Computed values

Compound	Symmetry	Case	Theory	Remark	Result	expt.
Al2BAs3	P3m1	-	GGA-PBEsol	-	volume 19.8 Å³/atom	-
Hf3Si3N8	R3	-	PET-OMAD-S (machine-learned potential)	-	shear modulus (Hill average) 72.26 GPa; Young's modulus (Hill average) 187.6 GPa; elastic constant C11 219.8 GPa; elastic constant C12 108.1 GPa; elastic constant C13 97.64 GPa; elastic constant C33 378.4 GPa	-
LaYP2O8	I-4m2	Ge substituting for P (site 1 of 2), 25% Ge	r²SCAN	-	net spin moment of the cell 1 μB; largest spin moment on one atom 0.121 μB	-
Sc2SeTe2(11-20) surface	P-6m2	6.5 Å thick film	GGA-PBE	-	calculated band gap 0.00 eV	-
Lu2AlGaB8	Amm2	neutral B vacancy (site 1 of 5), 24-atom cell, from the pure elements	r²SCAN	-	formation energy 2.44 eV	-
ZnAlGaSe4	I-4	-	SevenNet-0 (machine-learned potential)	-	bulk modulus 37 GPa	-
ordered Ga0.5Al0.5N	Pmn2_1	C_N center (next to 3 Al and 1 Ga), 1 out of 16	PBEsol+D3(BJ)	-	net spin moment of the cell 1 μB; largest spin moment on one atom 0.406 μB	-
ZnPTe3	C2/m	-	optB88-vdW	-	calculated band gap 0.28 eV	-
parkerite-type Rh3Bi2S2	-	Sn_Bi center (site 1 of 2), dopant: Sn, 25%	GGA-PBEsol	doubtful	lattice constant c 7.914 Å	-
MgO	F-43m	-	LDA	-	volume 11.6 Å³/atom	MgO (Fm-3m): volume 9.35 Å³/atom (300 K, diffraction)
ordered W0.6Mo0.4(110) surface	C2/m	12.6 Å thick film	GGA-PBE	-	density of states within about 0.2 eV of the Fermi level 0.732 states/eV per atom	-
InGaS2Te	Imm2	-	r²SCAN	-	formation energy -0.68 eV/atom	-
MgAlInS4	Imma	-	LDA	doubtful: it includes the strain energy of another functional's geometry	energy of mixing from MgIn2S4 and MgAl2S4 in the Fd-3m structure 14.39 meV/atom	-
CoNi3Si8	Pm-3m	-	rSCAN	-	density of states within about 0.4 eV of the Fermi level 0.180 states/eV per atom	-
SnMoS4	P-6m2	P_S center (next to 3 Mo), 1 out of 16	PBE+D3(BJ)	-	lattice constant a 3.378 Å; lattice constant c 11.59 Å; mean distance from the doped site to its 3 nearest neighbours 2.464 Å; change in volume per atom -1.641 %	-
AgCu2Sn(001) surface	Cmcm	8.8 Å thick film	GGA-PBEsol	-	work function 4.58 eV	-
Ta5NbC3N3	Imm2	neutral C-on-N antisite (next to 5 Ta), 36-atom cell, from the pure elements	GGA-PBE	doubtful: it includes the strain energy of another functional's geometry	formation energy 2.45 eV	-
ordered MgI1.75Br0.25	P3m1	-	PET-OMAD-S+D3(BJ) (machine-learned potential)	-	shear modulus (Hill average) 13.27 GPa; Young's modulus (Hill average) 33.15 GPa; highest zone-centre vibration of the computed cell 273.7 cm⁻¹; energy of mixing from MgBr2 and MgI2 in the P-3m1 structure 5.589 meV/atom; Poisson's ratio (Hill average) 0.248	-
Na3Li3Cl4I2	P2/m	Vac_Cl[0] center (site 1 of 2), periodic cell with 24 atoms	GGA-PBE	-	net spin moment of the cell 0.957 μB; largest spin moment on one atom 0.313 μB	-
Ca2AsCl	P3m1	Vac_Cl[0] center, biaxially strained by +1.5% in the (0001) plane (ordered-cell indices), supercell of 36 atoms	HSEsol	doubtful	calculated widest gap near the Fermi level 0.877 eV; net spin moment of the cell 1 μB	-
ordered In0.5Ga0.5As0.5Sb0.5	R3m	-	GGA-PBEsol	-	lattice constant a 4.306 Å; lattice constant c 21.34 Å; density 5.541 g/cm³; mean distance to the nearest neighbour 2.608 Å; shortest distance between two atoms 2.580 Å	-
WGeSi(110) surface	P4/mmm	9.2 Å thick film	GGA-PBEsol	-	work function 4.50 eV	-
WMo2(001) surface	Fmmm	13.3 Å thick film	GGA-PBEsol	-	mean distance to the nearest neighbour 2.667 Å; distance between the film's outermost nuclei 10.93 Å; shortest distance between two atoms 2.644 Å	-
GeC5(11-20) surface	P3m1	4.1 Å thick film	LDA	doubtful: it includes the strain energy of another functional's geometry	surface energy 1.93 J/m2	-
ordered Cd0.5Zn0.5Se0.5Te0.5(11-20) surface	R3m	6.6 Å thick film	HSE06@PBE	-	calculated smallest direct gap 2.279 eV	-
wurtzite AlSb(11-20) surface	-	8.7 Å thick film	r²SCAN	-	mean distance to the nearest neighbour 2.646 Å; distance between the film's outermost nuclei 7.020 Å; shortest distance between two atoms 2.626 Å	-
ordered W0.5Mo0.5Se1.5Te0.5	P3m1	Vac_Se[0] center (site 3 of 3), 24 atoms per supercell, pure elements as reference	GGA-PBE	doubtful: it includes the strain energy of another functional's geometry	formation energy 2.65 eV	-
ordered In0.6Al0.4As0.4Sb0.6	R3m	-	GGA-PBE	-	lowest optical phonon at the zone centre (negative if imaginary) 27.15 cm⁻¹	-
double perovskite Ba2YNbO6	-	-	GGA-PBE	-	formation energy -3.10 eV/atom	-
Mg2Ni3Ga	R-3m	neutral Ga-on-Ni antisite, 24-atom cell	GGA-PBEsol	-	density of states within about 0.4 eV of the Fermi level 0.486 states/eV per atom	-
beta-Zn2V2O7(110) surface	C2/m	10.1 Å thick film	LDA+U	-	calculated smallest direct gap 2.668 eV	-
Zn5S4Te	I-4m2	(100) surface, 5.9 Å film	GGA-PBEsol	-	mean distance to the nearest neighbour 2.310 Å; shortest distance between two atoms 2.266 Å	-